SCAN+rVV10 run on SnO2 (space group Pnma) finished: volume per atom = 11.5 A^3/atom; vs experimental value: SnO2 (P42/mnm): volume = 11.97 Å³/atom (diffraction)
revPBE0 run on MgZn₂In₂Se₆ (space group P1), under biaxial strain of -2% in the (100) plane finished: calculated Eg (direct) = 2.642 eV
PET-OMat-S (machine-learned potential) run on AgCoIn₂Bi₂ (space group F222) (remark: without LO-TO splitting) finished: ω_max(Γ) = 148 1/cm
HSE06 run on ScIn2Ga2N5 (space group R3m) finished: calculated Eg (direct) = 1.608 eV
HSE06 run on MgSiP₂ (space group Cm) (remark: doubtful: it includes the strain energy of another functional's geometry) finished: ΔEf = -0.43 eV atom⁻¹
r²SCAN run on HfV₂C₂ (space group R-3m) finished: electrical resistivity at 300 K = 21.4 μΩ-cm
GGA-PBEsol run on MgBiO₃ (space group R3) finished: ΔEf = -1.69 eV atom⁻¹
LDA run on Ti₃Se₅S (space group P31m) (remark: doubtful: it includes the strain energy of another functional's geometry) finished: alloy formation enthalpy from the P-3m1 parent compounds TiSe₂ and TiS₂ = -0.105 meV atom⁻¹